Computed values

Within MS1, cubic Rb₃TaTe₄ in I-43m, no. 217 (under biaxial strain of +1.2% in the (001) plane) is found to have a hole conductivity effective mass (directional harmonic mean) of 0.973 m0, a strain-induced change in total energy of 0.908 meV per atom and a mean in-plane normal stress in the tension-positive convention of 0.295 GPa.

orthorhombic Al₂STe₂ in Imm2, no. 44 was studied in DFT-r2SCAN, where its calculated bandgap energy equals 2.82 eV.

Within evGW0@PBEsol, tetragonal Ba₂TiGeO₆ in P4/mmm, no. 123 (with the lattice vectors of Ba₂ZrGeO₆) is found to have a strong optical absorption onset E_onset at 10 μm⁻¹ of 4.380 eV, a R(589 nm) of 14.52 %, an index of refraction at 589 nm of 2.231, an optical constant k at λ = 589 nm of 0.000, an index of refraction at 193 nm of 1.789 and an optical constant k at λ = 193 nm of 0.901.

tetragonal K₂CaH₄ in I4/mmm, no. 139 was studied in HSE06@PBE, where its calculated lowest direct bandgap equals 4.731 eV.

Within PET-OMat-S (machine-learned potential), cubic NbRuFeIn in F-43m, no. 216 is found to have a bulk modulus K of 194 GPa.

When MgCu2SnS4 (I-42m) is measured, the band gap is 1.6 eV. stannite MgCu₂SnS₄ was studied in PBEsol0, where its calculated lowest direct bandgap equals 2.107 eV.

orthorhombic V₅Si in Cmmm, no. 65 (under biaxial strain of -2% in the (001) plane) was studied in DFT-r2SCAN, where its DOS near EF (about ±0.2 eV) equals 0.893 states/eV per atom, its strain-induced change in total energy equals 7.344 meV per atom and its mean in-plane normal stress in the tension-positive convention equals -3.963 GPa.

orthorhombic CuSn₂Te₃ in Immm, no. 71 ([100] axis strained uniaxially by +2.4%) was studied in PET-OMAD-S (machine-learned potential), where its strain-induced change in total energy equals 2.398 meV per atom and its uniaxial stress (tension positive) equals 1.105 GPa.

Within PBEsol0, Sr₄Al₆O₁₂Te sodalite is found to have a calculated bandgap energy of 4.41 eV.

wolframite InTaO₄ (under biaxial strain of +2% in the (010) plane) was studied in DFT-r2SCAN, where its largest In–ligand distance in the first coordination shell equals 2.227 angstrom and its strain perpendicular to the (010) plane equals -1.982 %.

Within PET-OMat-S (machine-learned potential), monoclinic Rb₄CuAgP₂ in C2/m, no. 12 (C2/m ordering, 33% unlike pairs) is found to have an E_form of -0.30 eV atom⁻¹.

Within revTPSS, tetragonal ZrTiFe₂Ir₂In₂ in P-4m2, no. 115 is found to have a DOS near EF (about ±0.2 eV) of 0.260 states/eV per atom.

orthorhombic PbRuO₃ in Pnma, no. 62 (at 6 GPa) was studied in DFT-PBEsol (remark: doubtful: the cells may differ in a second way, such as a distortion that only some of them made, so their differences needn't come from the stated change), where its spin polarisation of the electronic states near the Fermi level equals -6.25 % and its largest atomic spin magnetic moment equals 0.334 Bohr magnetons.

In the lab, C8H9NOS (P-1) shows a volume of 10.35 Å³/atom (223 K, diffraction). triclinic C₈H₉NOS in P-1, no. 2 was studied in r2SCAN+D3(BJ), where its cell volume per atom equals 9.7 Å³ per atom.

Experimentally, Mn3Sn (P63/mmc) has a bulk modulus of 64.5 GPa (hexagonal kagome, antiferromagnetic, single crystal, 300 K, resonant ultrasound spectroscopy). Within DFT-PBEsol, hexagonal Mn₃Sn in P6₃/mmc, no. 194 is found to have a bulk modulus K of 172 GPa.

monoclinic C₄H₃BrN₂ in P2₁/c, no. 14 (at 4 GPa) was studied in rVV10, where its lowest Γ-point phonon frequency excluding acoustic modes (imaginary reported as negative) equals 33.11 cm⁻¹.

Within DFT-HSE06, orthorhombic ordered Rb₀.₅Na₂.₅As in Immm, no. 71 (under biaxial strain of -1% in the (010) plane) is found to have a largest Rb–ligand distance in the first coordination shell of 3.787 angstrom and a strain perpendicular to the (010) plane of 0.325 %.

Within optB88-vdW, monoclinic benzene (C6H6) in P21/c (-3% biaxial strain in the (001) plane) is found to have a CBM effective mass of 1.67 m0.

Within rev-vdW-DF2, Ba2CN2H2 in P-3m1 is found to have an E_form of -0.75 eV atom⁻¹.

When unstrained ZnSiP2 (chalcopyrite, I-42d) is measured, the band gap is 2.05 eV (single crystal, 298 K, approximate value). Within DFT-HSE06, chalcopyrite-type ZnSiP₂ (-2.4% (110) biaxial strain, out-of-plane dimension fixed) is found to have a calculated bandgap energy of 1.74 eV.

cubic Li₂MgSi in F-43m, no. 216 was studied in DFT-r2SCAN, where its calculated lowest direct bandgap equals 2.382 eV.

Within TM, tetragonal PdCuSb₄ in P4/mmm, no. 123 is found to have a DOS near EF (about ±0.2 eV) of 0.430 states/eV per atom.

Within MACE-MPA-0 (machine-learned potential), tetragonal ordered Sr₀.₈Ba₀.₂O in I4/m, no. 87 is found to have a lowest Γ-point phonon frequency excluding acoustic modes (imaginary reported as negative) of 97.26 cm⁻¹.

orthorhombic TaW₂Al₆ in C222, no. 21 was studied in PET-MAD-S 1.6 (machine-learned potential), where its cell volume per atom equals 15.5 Å³ per atom.